1. Zr3MoCN3 (#38): PBEsol cell volume per atom 11 Å3/atom
2. Cd2SnS4 (I-42m): PBEsol cell volume per atom 26 Å3/atom
3. ordered AlAs0.5Sb0.5 (#122), -1.2% (001) biaxial strain: r2SCAN cell volume per atom 26 Å3/atom
4. NaCa2InBr6 (R3): optPBE-vdW cell volume per atom 34 Å3/atom
5. MoCo2 (#71), +3% (001) biaxial strain: PET-OMat-S (machine-learned potential) cell volume per atom 13 Å3/atom
6. antiperovskite Ti3InN, +1.5% axial strain in the [001] direction: SG4 cell volume per atom 14 Å3/atom
7. ordered Ge0.375Si0.625 (#160), -0.8% axial strain in the [0001] direction: r2SCAN cell volume per atom 21 Å3/atom
8. L10 AuCu (P4/mmm), +2% uniaxial strain along [100]: HSE06 cell volume per atom 15 Å3/atom [measured: unstrained AuCu (P4/mmm): volume = 14.39 Å³/atom (diffraction)]
9. Zr2TaB6 (#191): r2SCAN cell volume per atom 10 Å3/atom
10. Mg3MoAs4 (Pmn21): vdW-DF2 cell volume per atom 28 Å3/atom
11. ordered Ca2NCl0.5I0.5 (#187): r2SCAN cell volume per atom 21 Å3/atom
12. Heusler YPd2Sn, P = 10 GPa: r2SCAN+SOC cell volume per atom 18 Å3/atom [measured: YPd2Sn (Fm-3m) at ambient pressure: volume = 18.81 Å³/atom (diffraction)]